First-principles data

Q: What does HSEsol give for CaTa2O6 [Pnma]?
A: The theoretical band gap is 5.14 eV.
Experiment gives CaTa2O6 (phase not stated) a band gap of 4.0 eV.

Task: estimate the PBE0 result for monoclinic TeTl2 [C2/c].
Answer: theoretical band gap 1.54 eV

Task: estimate the r2SCAN0 result for vacancy-ordered double perovskite Br6Cs2Te.
Answer: theoretical band gap 3.45 eV
In the lab, it shows an optical gap of 2.2 eV (optical).

Q: What does DD-RSH-CAM with spin-orbit coupling give for monoclinic Cl7Nb3Se5 [P21/m] (structure from r2SCAN with the rVV10 vdW correction)?
A: The theoretical band gap is 2.69 eV.
In the lab, it shows a band gap of 1.49 eV (monoclinic, 300 K).

Task: estimate the HSE result for alpha-GeSe.
Answer: theoretical band gap 1.40 eV
Experimentally, it has a band gap of 1.0 eV (single crystal, optical absorption).

Q: What does HSE06 with spin-orbit coupling give for double perovskite Ba2O6WZn (single point on the r2SCAN geometry)?
A: The theoretical band gap is 4.46 eV.

Q: What does BEEF-vdW give for cubic perovskite Cl3MnTl [Pm-3m]?
A: The theoretical band gap is 2.95 eV.

Task: estimate the DD-RSH-CAM with spin-orbit coupling result for orthorhombic Ba5In4S7Te4 [Imm2] (structure from r2SCAN with the rVV10 vdW correction).
Answer: theoretical band gap 2.42 eV
In the lab, it shows a band gap of 2.13 eV (optical absorption edge).

Task: estimate the B3LYP result for hexagonal Mo3O8Zn2 [P63mc] (r2SCAN+U relaxed structure).
Answer: theoretical band gap 3.28 eV
Measurements on it find a band gap of 1.75 eV (polar hexagonal A2Mo3O8 (kamiokite type), single crystal, optical transmittance).

Task: estimate the G0W0@r2SCAN result for MgO (single point on the r2SCAN geometry).
Answer: theoretical band gap 8.13 eV
Measurements on it find a band gap of 7.8 eV.

Q: What does r2SCANh give for TlTaS3 [Pnma]?
A: The theoretical band gap is 1.22 eV.
Measurements on it find an optical gap of 0.78 eV (at an unstated temperature).

Q: What does HSE06+D3 give for xenotime-type LuO4P?
A: The theoretical band gap is 8.16 eV.
In the lab, it shows a band gap of 8.3 eV.